Simulation summary

CoPtPd2Si5 (P3m1), +3% uniaxial strain along [0001], other dimensions held by rMS-RPBEl -> electronic density of states near the Fermi level (within about 0.2 eV) 0.353 states/eV per atom
HfMn2As2 (I4/mmm), +1% biaxial strain in the (110) plane by r2SCAN+SOC -> mean atomic volume 14.9 A^3/atom
Sc4IrAg2Zn (R-3m) by AM05 -> computed electronic band gap 0.00 eV
PdNiCuSb (Pmmm) by DFT (LDA) -> lowest ω_opt(Γ) (< 0 if imaginary) 58.73 cm^-1
carbon dioxide (P42/mnm) by hybrid DFT (HSE06) (remark: doubtful: it includes the strain energy of another functional's geometry) -> ΔE (vs. Cc phase) 1125 meV per atom
BaAgCuSe2 (Cmme) by hybrid DFT (HSE06) -> computed electronic band gap 1.90 eV
Sc2V2O7 (C2/m), no spin by SCAN (remark: doubtful: it includes the strain energy of another functional's geometry) -> energy difference E − E_FM (reference initialized as FM) 437.7 meV per V atom
Ta2Ir5Co (Amm2), -0.5% biaxial strain in the (001) plane by DFT (r2SCAN) -> mean atomic volume 14.4 A^3/atom
ScInGaAlAs4 (Pm), at 0.5 GPa by AM05 -> computed electronic band gap 0.73 eV
TiHf2TaSi4 (Pmmm), -0.75% uniaxial strain along [100] by DFT (r2SCAN) -> lattice parameter a 3.693 Å, unit-cell edge length b 4.622 Å, c 7.573 Å, density ρ 8.968 g/cm^3, mean nearest-neighbor separation 2.619 Å, shortest Hf–neighbor distance in the first coordination shell 2.686 Å
Sr4Zr3O10 (I4/mmm) by hybrid DFT (HSE06) -> computed minimum direct energy gap 5.103 eV, median of the optical transition energies 10.15 eV
KNa2Cl3 (P-3m1) by PBEsol0 -> computed minimum direct energy gap 7.081 eV
cubic barium disilicide by DFT (r2SCAN) -> computed electronic band gap 0.18 eV [observed: BaSi2 (orthorhombic, BaSi2 type, Pnma): band gap = 1.3 eV (300 K, indirect; one of two listed values)]
NpRu2Si2 (I4/mmm) by rMS-RPBEl -> electronic density of states near the Fermi level (within about 0.2 eV) 1.605 states/eV per atom, spin polarisation near the Fermi level 69.12 %, max. atomic spin moment m_s 3.371 Bohr magnetons [observed: ordered moment = 1.5 μB (for Np)]
MgTaIr2 (P4/mmm) by PBEsol+SOC -> lowest ω_opt(Γ) (< 0 if imaginary) 116.9 cm^-1
C9H7N5 (P-1), at 3 GPa by evGW0@PBEsol -> computed electronic band gap 5.95 eV
TaNbWMo (P4222) by DFT (LDA) -> electronic density of states near the Fermi level (within about 0.4 eV) 0.719 states/eV per atom
NbW2Al (P4/mmm), P4/mmm order with 67% unlike pairs by HSE12s (remark: doubtful: it includes the strain energy of another functional's geometry) -> ΔE vs. I4/mmm order -95.73 meV per atom
Ge4Zn2O4Br3Cl (P1), at 8 GPa by r2SCANh -> computed electronic band gap 2.84 eV
Sc5Ag4Cd (P4/mmm) by PET-OMat-S (machine-learned potential) -> incompressibility 74 GPa
tetragonal strontium hafnate (I4/mcm), +1.5% uniaxial strain along [110], other dimensions held by DFT (LDA) -> E_strained − E_unstrained 2.955 meV per atom, applied uniaxial stress (σ > 0 for tension) 4.728 GPa
MnPtFe6 (P-6m2) by PBEsol+SOC -> electronic density of states near the Fermi level (within about 0.2 eV) 1.276 states/eV per atom, max. atomic spin moment m_s 3.319 Bohr magnetons, maximum magnitude of the site-projected orbital moment 0.079 Bohr magnetons
V7Ir (Im-3m) by BEEF-vdW -> formation energy per atom -0.26 eV/atom
L21 TaCo2Al, +1% biaxial strain in the (001) plane, other dimensions held by DFT-PBEsol (remark: doubtful: the smearing may have much effect on the result) -> magnetic moment 0.50 μB per atom [observed: unstrained TaCo2Al (Fm-3m): saturation moment per atom = 0.375 μB]